Calculated properties

α-bismuth triborate | DFT (LDA) (remark: doubtful: it relaxed to a cell whose proportions differ from the given one's by over 8%) | calculated E_gap: 3.75 eV; vs measured: band gap 4.55 eV (single crystal)
Sn2Au4SbBi [I4/mmm] | DFT-HSE06 | calculated E_gap: 0.00 eV
CuZn2GaTe4 [I-42m], +1.6% biaxial strain in the (100) plane, other dimensions held | DFT-HSE06 | calculated E_gap: 1.53 eV
tetragonal CuBS₂ [I4̄2d, No. 122], (110) biaxial strain, ε∥ = +3%, ε⊥ = 0 | evGW0@r²SCAN | calculated E_gap: 2.61 eV; vs measured: CuBS2 (I-42d): optical gap 3.61 eV (at an unstated temperature, by diffuse reflectance, on a powder)
LiNbO3-type ZnPbO3 [R3c] | r²SCAN50 | calculated E_gap: 4.77 eV
rhombohedral In₅N₂As₂Sb [R3m, No. 160] | r²SCAN+rVV10 | calculated E_gap: 0.00 eV
Hg2PCl2 [C2/m] | DFT-HSE06 | calculated E_gap: 2.52 eV
rhombohedral VNbC [R3m, No. 160] | HISS+SOC | calculated E_gap: 0.00 eV
orthorhombic GaAl₂N₃ [Imm2, No. 44], under 3 GPa pressure | revM06 | calculated E_gap: 6.33 eV; vs measured: GaAl2N3 (alloy, P63mc): band gap 4.87 eV (film, optical transmittance and reflectance)
orthorhombic TiHfMoC₃ [Imm2, No. 44] | r²SCAN+SOC | calculated E_gap: 0.00 eV
BeCd3HgTe5 [P1] | DFT-r2SCAN | calculated E_gap: 1.20 eV
orthorhombic silicon carbide [Cmmm, No. 65], under 6 GPa pressure | rev-vdW-DF2 | calculated E_gap: 0.00 eV; vs measured: SiC (3C) at ambient pressure: band gap 2.3 eV (indirect; same value listed for 0 K and room temperature)